DFT results

crystal	symmetry	case	method	remark	highest Γ-point phonon frequency [cm⁻¹]	measured
triclinic W2BiAgO8	P-1	-	HSE06	without LO-TO splitting	915	-
cubic RuNbK2O6	Fm-3m	-	PBEsol	without LO-TO splitting	836	-
HfZrS3Se	Cm	-	r2SCAN+D3(BJ)	without LO-TO splitting	319	-
WAlB4	P6/mmm	-	r2SCAN	without LO-TO splitting	919	-
CdHfSb	P4/nmm	-	PET-OMat-S (machine-learned potential)	without LO-TO splitting	162	-
Ba2LaRuO6	R-3	-	SevenNet-0 (machine-learned potential)	not the ground state; without LO-TO splitting	698	-
AlB2-type HfB2	P6/mmm	+3% uniaxial strain along [11-20]	PBEsol	without LO-TO splitting	808	-
GeSi3	I-42d	+1.5% uniaxial strain along [100]	PBEsol	without LO-TO splitting	488	Si0.75Ge0.25 (diamond-type random alloy, Fd-3m): highest zone-centre phonon 502 cm⁻¹ (film, 300 K, Raman scattering)
CrVO4-type AlPO4	-	-	PBEsol	without LO-TO splitting	1172	-
Cs2SeCl4Br2	I4/mmm	-	PET-OMat-S+D3(BJ) (machine-learned potential)	without LO-TO splitting	256	-
Rb2YGaBr6	R-3	-	PET-OMAD-S (machine-learned potential)	without LO-TO splitting	182	-
orthorhombic PdSr3Ba2	Immm	-	PET-OMAD-S (machine-learned potential)	without LO-TO splitting	137	-
monoclinic BiMg2Sr4AsSb2	Pm	lattice fixed to that of Ba4Mg2BiAsSb2	r2SCAN	without LO-TO splitting	261	-
tetragonal Zn2Pd2La4BC	I4/mmm	under uniaxial strain of -1.2% in the [100] direction	PBEsol	without LO-TO splitting	802	-
trigonal Se	P3121	+3% uniaxial strain along [0001]	rVV10	without LO-TO splitting	184	unstrained Se (trigonal, P3121): highest zone-centre phonon 233 cm⁻¹ (vibrational spectroscopy)
D03 Fe3Si	-	-2.4% [001] uniaxial strain, lateral dimensions fixed	PBEsol	without LO-TO splitting	367	-